Calculated properties

1. monoclinic Sc7Ga2Te2 (C2/m): GGA-PBEsol net moment 0.00 μB per atom
2. CaFe2As2 (I4/mmm): r²SCAN net moment 0.00 μB per atom
3. tetragonal MnNiAl2 (P4/mmm): r²SCAN net moment 0.71 μB per atom [measured: Ni0.5Mn0.5Al (alloy, Pm-3m): saturation moment per atom = 0.385 μB (4 K, vibrating sample magnetometry)]
4. ScCrO3 (Pnma): r2SCAN+U net moment 0.00 μB per atom
5. monoclinic Na4Sc3InSi8O24 (P2): r²SCAN net moment 0.00 μB per atom
6. tetragonal ordered AlSb0.5As0.5 (I-42d): r²SCAN net moment 0.00 μB per atom
7. tetragonal Cu2BeGeSe4 (I-42m): r²SCAN net moment 0.00 μB per atom
8. Ba3Si4P6 (P21/m): r²SCAN net moment 0.00 μB per atom